DFT results

At the r2SCANh level, the lead magnesium titanium oxide PbMg16Ti7O32 [C2, No. 5] shows a computed band gap including spin-orbit coupling of 4.64 eV, a crystallographic density Dx of 3.96 g/cm^3 and a decomposition energy ΔEd (compound minus competing phases) of 15 meV/atom.

At the an estimate of Ce³⁺'s light (r2SCAN+U ΔSCF and a learned potential's force constants, scaled to measurement) level, Y2BeO4 [Pnma] shows an estimated Ce³⁺ 5d–4f photoluminescence (PL) energy of 2.77 eV.

At the r2SCAN+rVV10 level, PbRu15C64O64 [C2/m, No. 12] shows a cell volume per atom of 15.5 Å3/atom.

At the DFT-r2SCAN level, intermetallic Y5Ru2(100) surface [C2/c, No. 15] shows a surface formation energy of 1.10 J m-2.

Experimentally, OsP2 (Pnnm) has a volume of 14.45 Å³/atom (120 K, diffraction). According to r2SCAN+rVV10, marcasite-type OsP2 has a cell volume per atom of 14.7 Å3/atom.

According to r2SCAN+rVV10, the copper magnesium indium sulfide Cu2MgIn2S5 [Cm, No. 8] has a crystallographic density Dx of 4.23 g/cm^3, a decomposition energy ΔEd (compound minus competing phases) of 30 meV/atom and an E_coh of 3.89 eV per atom.

At the DFT-HSE06 level, half-Heusler ZrCoBi shows a computed direct band gap of 2.27 eV and a computed band gap including spin-orbit coupling of 1.25 eV.

According to DFT-r2SCAN, the hafnium tin oxide HfSnO4 [Cmmm, No. 65] has an energy of the self-trapped hole level above the valence band maximum of 1.39 eV and a stabilisation energy of the self-trapped hole relative to the delocalised hole of 0.29 eV.

According to TASK, Cu2MgSiSe4 [Pmn21] has a computed energy difference ΔEg between the smallest direct and fundamental band gaps in TASK of 0.00 eV.

According to DFT-r2SCAN, a (103)-oriented surface of lutetium nickel silicide LuNi2Si2 [I4/mmm, No. 139] (ISPIN = 1) has a work function φ of 4.31 eV.

According to DFT-r2SCAN, the (110) surface of Sc4AgZn3 [P4/mmm] has a work function φ of 3.84 eV.

According to the study of adsorption in HSE06 (starting from r2SCAN+rVV10's structures), a (101)-oriented surface of strontium gallium aluminum telluride SrGaAlTe4 [P4/nbm, No. 125] (slab: large) has an E_ads(H) from HSE06 of 0.49 eV.

At the DFT-r2SCAN level, ZnAlSbS [R3m, No. 160] shows a ΔEf of -0.55 eV per atom.

At the RPBE level, CsCl-type SrCd(110) surface (remark: on (110), next to Sr) shows a RPBE activation energy for H2 dissociation from the gas phase of 0.405 eV and a DFT-RPBE transition state energy for dissociative chemisorption of H2 of 0.41 eV.

According to r2SCAN+rVV10, a (111)-oriented surface of sodium gallium chloride NaGaCl4 [P212121, No. 19] has a surface formation energy of 0.20 J m-2.

At the r2SCAN+rVV10 level, intermetallic ScPdSn [P-62c, No. 190] shows a magnetic moment of 0.00 μ_B/atom.

According to DFT-r2SCAN, the (110) surface of BaGaN [P4/nmm] has a work function φ of 2.40 eV.

According to DFT-r2SCAN, a (011)-oriented surface of silver indium sulfide AgIn5S8 [Pmma, No. 51] (remark: perhaps lowered by a distortion) has a surface formation energy of 0.47 J m-2.

According to a fit to the RPA's screening (on r2SCAN's bands), the calcium beryllium nitride Ca2BeN2 [I4/mmm, No. 139] has a screening wave vector of 1.32 Å⁻¹.

At the G0W0 with spin-orbit coupling level, the tin tungsten oxide Sn3WO6 [C2/c, No. 15] shows a computed band gap of 3.19 eV.

At the DFT-r2SCAN level, intermetallic Ti35Ta [P-6m2, No. 187] shows a crystallographic density Dx of 4.94 g/cm^3, a decomposition energy ΔEd (compound minus competing phases) of 32 meV/atom, an E_coh of 4.75 eV per atom and a N(EF) of 0.87 per eV per atom.

According to G0W0@r2SCAN, before the exciton, Y3ScO6 [Ia-3] has a computed G0W0 band gap without excitonic effects of 5.91 eV.

At the DFT-r2SCAN level, the strontium magnesium ruthenium fluoride Sr7MgRu8F48 [P1, No. 1] (remark: the magnetic order is undecided) shows a magnetic moment of 0.06 μ_B/atom.

According to DFT-r2SCAN, ReSi7O16 [P1, No. 1] has a ΔEf of -2.72 eV per atom.